Computed values

tetragonal rutile tin dioxide by GGA-PBE => mean atomic volume 12.6 A^3/atom; vs experimental value: volume = 11.92 Å³/atom (diffraction)
Y3LiNa2S6 in #12 by PET-OMAD-S (machine-learned potential) => mean atomic volume 21.4 A^3/atom